{"formula": "Cu2MgGeSe4", "sg": "Pc", "xc": "r2SCAN+rVV10", "elastic shear modulus [GPa]": 24, "modulus of elasticity [GPa]": 65}
{"formula": "Sc3VO", "sg": "P4/mmm", "xc": "DFT-r2SCAN", "elastic shear modulus [GPa]": 58, "modulus of elasticity [GPa]": 146}
{"formula": "Sc2FeRh4AlB2", "sg": "Pmc2_1", "xc": "DFT-r2SCAN", "elastic shear modulus [GPa]": 98, "modulus of elasticity [GPa]": 250}
{"formula": "NiInO3", "sg": "Cmcm", "xc": "r2SCAN+U", "elastic shear modulus [GPa]": 71, "modulus of elasticity [GPa]": 187}
{"formula": "HfAsTe", "sg": "Immm", "xc": "r2SCAN+rVV10", "elastic shear modulus [GPa]": 68, "modulus of elasticity [GPa]": 165}
{"formula": "NiOs2O6", "sg": "P42/mnm", "xc": "r2SCAN+U", "elastic shear modulus [GPa]": 84, "modulus of elasticity [GPa]": 223}
{"formula": "Sc2In", "sg": "P6_3/mmc", "xc": "DFT-r2SCAN", "elastic shear modulus [GPa]": 43, "modulus of elasticity [GPa]": 107}
{"formula": "Sb2Te3", "sg": "Pnma", "xc": "r2SCAN+rVV10", "elastic shear modulus [GPa]": 9, "modulus of elasticity [GPa]": 23, "experiment": "Sb2Te3 (R-3m): shear modulus 18 GPa (polycrystal, 300 K, resonant ultrasound), Young's modulus 45 GPa (polycrystal, 300 K, resonant ultrasound)"}
{"formula": "ReB2", "sg": "R-3m", "xc": "DFT-r2SCAN", "elastic shear modulus [GPa]": 291.9, "modulus of elasticity [GPa]": 686, "experiment": "ReB2 (P63/mmc): shear modulus 276 GPa (polycrystal, 300 K, resonant ultrasound spectroscopy), Young's modulus 712 GPa (polycrystal, nanoindentation)"}
{"formula": "V5B2As", "sg": "I4/mcm", "xc": "DFT-PBEsol", "elastic shear modulus [GPa]": 181.7, "modulus of elasticity [GPa]": 436}
{"formula": "MnTiO4", "sg": "I41md", "xc": "r2SCAN+U", "elastic shear modulus [GPa]": 120, "modulus of elasticity [GPa]": 308}
{"formula": "Rb4Ba6Ni5Ir5O30", "sg": "R-3m", "xc": "DFT-r2SCAN", "elastic shear modulus [GPa]": 36, "modulus of elasticity [GPa]": 95}
{"formula": "Bi2Fe3O7", "sg": "P2_1", "xc": "r2SCAN+rVV10", "elastic shear modulus [GPa]": 37, "modulus of elasticity [GPa]": 93}
{"formula": "Na2B6Se3", "sg": "R-3c", "xc": "DFT-r2SCAN", "elastic shear modulus [GPa]": 23, "modulus of elasticity [GPa]": 60}
{"formula": "ScZr4Ti3Fe16", "sg": "P-43m", "xc": "DFT-r2SCAN", "elastic shear modulus [GPa]": 84, "modulus of elasticity [GPa]": 209}
{"formula": "Ti3Nb2Mn6Al", "sg": "P-3m1", "xc": "DFT-r2SCAN", "elastic shear modulus [GPa]": 89, "modulus of elasticity [GPa]": 206}
{"formula": "ThFe2GaC", "sg": "Cmcm", "xc": "DFT-r2SCAN", "elastic shear modulus [GPa]": 70, "modulus of elasticity [GPa]": 180}
{"formula": "SrSn2As2", "sg": "R-3m", "xc": "DFT-PBEsol", "elastic shear modulus [GPa]": 32, "modulus of elasticity [GPa]": 79}
{"formula": "LiV2Co2Pd7", "sg": "P4/mmm", "xc": "DFT-PBEsol", "elastic shear modulus [GPa]": 90, "modulus of elasticity [GPa]": 231}
{"formula": "Fe6RhGaN2", "sg": "R-3m", "xc": "DFT-r2SCAN", "elastic shear modulus [GPa]": 33, "modulus of elasticity [GPa]": 93}
{"formula": "ScCoB4", "sg": "Pbam", "xc": "DFT-r2SCAN", "elastic shear modulus [GPa]": 185, "modulus of elasticity [GPa]": 441}
{"formula": "Sr3Ti2VN6", "sg": "P2_1/m", "xc": "DFT-PBEsol", "elastic shear modulus [GPa]": 48, "modulus of elasticity [GPa]": 128}
{"formula": "CuNi3O4", "sg": "Cmmm", "xc": "r2SCAN+U", "elastic shear modulus [GPa]": 90, "modulus of elasticity [GPa]": 235}
{"formula": "CaCO3", "sg": "P2_1/c", "xc": "DFT-PBEsol", "elastic shear modulus [GPa]": 51, "modulus of elasticity [GPa]": 132, "experiment": "CaCO3 (calcite, R-3c): shear modulus 32 GPa, Young's modulus 84 GPa (polycrystal, quasi-isotropic average)"}